Simulation summary

r2SCAN predicts that trigonal BaPb2P2 (space group P-3m1, #164) has a theoretical electronic band gap of 0.18 eV.
HSE06@PBE predicts that cubic K3Bi (P = 0.5 GPa) has a theoretical electronic band gap of 0.86 eV.
HSE06@PBE predicts that rhombohedral KYS2 (space group R-3m, #166) (P = 2 GPa) has a theoretical electronic band gap of 3.26 eV. When KYS2 (R-3m) is measured, the band gap is 4.01 eV (doped, band edge in photoluminescence excitation).
PBEsol predicts that trigonal AlBNP (space group P3m1, #156) (P = 4 GPa) has a theoretical electronic band gap of 1.02 eV.